First-principles data

Within PBE0, SrCrO4 (space group P21/c) is found to have an a-axis lattice constant of 6.753 Å, a length of lattice vector b of 7.414 Å, a c lattice constant of 8.603 Å and an angle between the a and c axes of 126.18 degrees. When it is measured, a = 7.065, b = 7.376, c = 6.741 Å (monazite-type, P21/n setting, powder XRD, on the paper's own axes).
B1 NaF was studied in r2SCAN+rVV10, where its G (polycrystalline average) equals 36.8 GPa, its polycrystalline Young's modulus E equals 90.8 GPa, its Poisson's ratio of a randomly oriented polycrystal equals 0.235, its stiffness matrix element C11 equals 127 GPa, its stiffness matrix element C12 equals 22.0 GPa and its stiffness matrix element C13 equals 22.0 GPa. Experimentally, NaF (Fm-3m) has a shear modulus of 31.4 GPa, a Young's modulus of 76 GPa, a Poisson's ratio of 0.234 (298.15 K), a C11 of 97.1 GPa (300 K) and a C12 of 24.2 GPa (single crystal).